DFT results

hybrid DFT (HSE06) predicts that Li2BaGeO4 (I-42m) (remark: doubtful) has a directionally averaged hole effective mass (harmonic mean) of 1.157 mₑ.

DFT-PBEsol gives CaTiSeO6 (P312) an average volume per atom of 12.0 Å³/atom.

vdW-DF-C09 predicts that HfMgTi2Sb2 (I4mm) (in the HfMgTi2Bi2 lattice) (remark: doubtful: the average over energy may be far from the value at the Fermi level itself, and can even change the other way) has a near-Fermi-level density of states (DOS, window half-width ≈ 0.2 eV) of 0.869 states/eV per atom.

MS2 gives AuGeSb (F-43m) an enthalpy of formation of 0.02 eV/atom.

DFT-PBEsol predicts that PuAu5 (P6/mmm) has a near-Fermi-level density of states (DOS, window half-width ≈ 0.2 eV) of 2.406 states/eV per atom, a spin polarization ratio near the Fermi energy of 85.35 %, a GH of 37.05 GPa, a Young's modulus (Voigt–Reuss–Hill average) of 101.7 GPa, a C11 of 191.0 GPa and a C12 of 98.05 GPa.

DFT (LDA) gives V4Al (Fmmm) a computed bandgap energy of 0.00 eV.

SevenNet-0 (machine-learned potential) gives rock-salt indium monoarsenide (Fm-3m) (external pressure of 4 GPa) an average volume per atom of 22.4 Å³/atom. In the lab, InAs (F-43m) at ambient pressure shows a volume of 27.79 Å³/atom (diffraction).

rev-vdW-DF2 gives TiSe5 (Cmcm) (biaxial ε∥ = +2.4%, (010) plane) a computed bandgap energy of 0.00 eV.

DFT (r2SCAN) predicts that MgZnBi4Se8 (R3m) has a directionally averaged hole effective mass (harmonic mean) of 0.531 mₑ.

optB86b-vdW predicts that LiZrNiIn (P4/nmm) (remark: doubtful: it includes the strain energy of another functional's geometry) has a ΔE vs. F-43m order of 194.7 meV per atom.

AM05 gives CaIn2SrCl6 (R3) a CBM effective mass of 0.88 mₑ.

PET-OMat-S (machine-learned potential) gives V2RhNi (P4/mmm) a C44 of 116.7 GPa, an isotropic Poisson ratio (VRH) of 0.321, a polycrystalline longitudinal sound velocity of 6.051 km/s, a shear sound speed (polycrystalline) of 3.104 km/s and a Debye temperature ΘD from the average sound velocity of 441.6 K.